Calculated properties

Task: estimate the DFT-HSE06 result for a substitutional Bi impurity at the Ta site in cubic pyrochlore Ca2Ta2O7 (1 out of 8).
Answer: calculated ε(lowest unoccupied) − ε(highest occupied) 2.175 eV

Q: What does DFT-HSE06 give for HfV2MoO6 (R3) (remark: doubtful)?
A: The calculated width of the largest electronic gap close to E_F is 1.058 eV, the calculated ε(lowest unoccupied) − ε(highest occupied) is 1.058 eV and the highest spin moment of any atom is 2.311 Bohr magnetons.

Task: estimate the DFT-PBEsol result for the TlHgCl3(010) surface (Pnma) (film thickness 8.6 Å).
Answer: surface energy σ 0.1 J m-2

Task: estimate the DFT-HSE06 result for a substitutional Ga impurity at the Nb site in Cu3Nb2O8 (P-1) (1 out of 4) (remark: not the ground state; doubtful: two programs disagree under PBEsol).
Answer: total spin moment per cell 4 Bohr magnetons

Task: estimate the HISS result for a (001) slab of BaCuSe2 (~9 Å thick, indexed on the ordered crystal's axes, outermost Se replaced by Te).
Answer: D(E) averaged from about 0.2 eV below to about 0.2 eV above E_F 0.244 states/eV per atom

Task: estimate the HLE16 result for Hf2Pt2AlSb (I-42d).
Answer: m_e* 0.80 mₑ

Task: estimate the SevenNet-l3i5 (machine-learned potential) result for the MnPt4Ni5(110) surface (P4/m) (film thickness 8.4 Å).
Answer: surface energy σ 2.1 J m-2

Q: What does PET-OMAD-S (machine-learned potential) give for Ca3Au4Ge2 (C2/m)?
A: The mean atomic volume is 21 Å3/atom.

Q: What does DFT-PBEsol give for neutral antisite Co on the Nb sublattice in Nb3Co (Pm-3n) (32-atom supercell)?
A: The D(E) averaged from about 0.4 eV below to about 0.4 eV above E_F is 1.093 states/eV per atom.

Task: estimate the DFT-PBEsol result for Tl3Sb2AsTe6 (C2/m) (remark: doubtful: it relaxed to a cell whose proportions differ from the given one's by over 8%).
Answer: formation enthalpy -0.2 eV atom⁻¹

Q: What does PET-OMat-S (machine-learned potential) give for Co6Ni7Cu (P3m1)?
A: The isotropic shear modulus μ (Hill approximation) is 86.59 GPa, the aggregate Young's modulus Y (VRH) is 224.1 GPa, the C11 is 315.8 GPa, the C12 is 131.7 GPa, the C13 is 98.29 GPa and the C33 is 345.2 GPa.

Task: estimate the PET-OMat-S (machine-learned potential) result for Ti12Cu3Ni (I4/mmm).
Answer: isotropic shear modulus μ (Hill approximation) 49.05 GPa, aggregate Young's modulus Y (VRH) 129.0 GPa, max. Γ phonon freq. (computed cell) 280.7 cm^-1, mixing enthalpy with respect to P4/mmm Ti3Cu and P4/mmm Ti3Ni 8.448 meV per atom, ν_VRH 0.315 and longitudinal wave velocity of the polycrystalline aggregate 5.774 km s⁻¹

Task: estimate the DFT-r2SCAN result for a neutral missing Bi atom (7-fold site) in MnBi2S4 (C2/m) (28-atom supercell) (remark: not the ground state).
Answer: total spin moment per cell 17 Bohr magnetons and highest spin moment of any atom 4.427 Bohr magnetons

Task: estimate the DFT-PBEsol result for YbVO3 (Pnma) (remark: doubtful).
Answer: D(E) averaged from about 0.4 eV below to about 0.4 eV above E_F 1.956 states/eV per atom and highest spin moment of any atom 0.956 Bohr magnetons
Measurements on it find an ordered moment of 1.37 μB (for V, 1.5 K, neutron powder diffraction).

Task: estimate the DFT-PBEsol result for the La2Pd6B(0001) surface (R-3m) (film thickness 5.1 Å).
Answer: D(E) averaged from about 0.2 eV below to about 0.2 eV above E_F 0.370 states/eV per atom

Task: estimate the r2SCAN+SOC result for a neutral Cs interstitial in Cs2SiH6 (P-3m1) (54-atom cell, from the pure elements) (remark: doubtful: it includes the strain energy of another functional's geometry).
Answer: E_f 4.2 eV

Task: estimate the HSE12s result for HfZr2S2Te2Se2 (Cm).
Answer: D(E) averaged from about 0.4 eV below to about 0.4 eV above E_F 0.118 states/eV per atom

Q: What does DFT-r2SCAN give for neutral antisite Pd on the Co sublattice in La2CoPdC (P4/mmm) (30-atom supercell)?
A: The D(E) averaged from about 0.4 eV below to about 0.4 eV above E_F is 0.480 states/eV per atom.

Task: estimate the vdW-DF2 result for a neutral missing N atom (next to 3 Al and 1 In) in ordered In0.4Al0.6N (C2) (30-atom supercell).
Answer: calculated width of the largest electronic gap close to E_F 2.197 eV and calculated ε(lowest unoccupied) − ε(highest occupied) 0.000 eV

Q: What does DFT-r2SCAN give for the Y4Zn3Al(10-10) surface (R-3m) (film thickness 7.2 Å)?
A: The surface energy σ is 1.3 J m-2.

Q: What does DFT-PBEsol give for ordered Ta0.5Nb0.5NiSi2 (P4mm)?
A: The D(E) averaged from about 0.4 eV below to about 0.4 eV above E_F is 0.568 states/eV per atom, the spin polarization near E_F is -3.89 % and the highest spin moment of any atom is 0.157 Bohr magnetons.

Q: What does SOGGA11 give for ordered Hg0.8Cd0.2Se0.8Te0.2 (Imm2)?
A: The calculated band gap is 0.2 eV.

Task: estimate the DFT-PBEsol result for Nb substituting for Ti in ZrTi2N (Cmmm) (1 in 18).
Answer: energy of substitution 0.4 eV

Task: estimate the DFT-HSE06 result for Sn2InSbTe5 (P2_1) (remark: doubtful: it includes the strain energy of another functional's geometry).
Answer: formation enthalpy -0.2 eV atom⁻¹

Task: estimate the DFT-r2SCAN result for BaIr2BP (I4mm).
Answer: lattice parameter a 3.940 angstrom and lattice constant c 12.06 angstrom

Q: What does optB88-vdW give for Mg5Zr2Ta2 (Immm) (remark: doubtful: it includes the strain energy of another functional's geometry)?
A: The formation enthalpy is 0.1 eV atom⁻¹.

Q: What does sX-LDA give for the (100) surface of Sr2HgAsSb (Cmc21) (6.9 Å film)?
A: The conduction band minimum below the vacuum level is 3.2 eV.

Task: estimate the DFT-r2SCAN result for ordered Sn0.3125Ge0.5625Si0.125 (Cm).
Answer: lattice parameter a 7.260 angstrom, b-axis length 4.191 angstrom and lattice constant c 27.68 angstrom

Q: What does OFR2 give for Hg4PoTe3 (Pm-3m)?
A: The D(E) averaged from about 0.4 eV below to about 0.4 eV above E_F is 0.528 states/eV per atom and the mixing enthalpy with respect to Fm-3m HgPo and Fm-3m HgTe is 4.208 meV per atom.

Q: What does r2SCAN+D3(BJ)-ATM give for the SrCa2Te3(010) surface (Immm) (film thickness 6.4 Å)?
A: The ionisation energy is 5.0 eV.

Q: What does r2SCAN+rVV10 give for Fe substituting for Mn in HMnOCl (Cmc21) (1 in 8)?
A: The total spin moment per cell is 1 Bohr magnetons and the highest spin moment of any atom is 4.378 Bohr magnetons.

Task: estimate the DFT-HSE06 result for a substitutional Ag impurity at the Rh site in NbRh (P4/mmm) (1 out of 16).
Answer: D(E) averaged from about 0.4 eV below to about 0.4 eV above E_F 0.645 states/eV per atom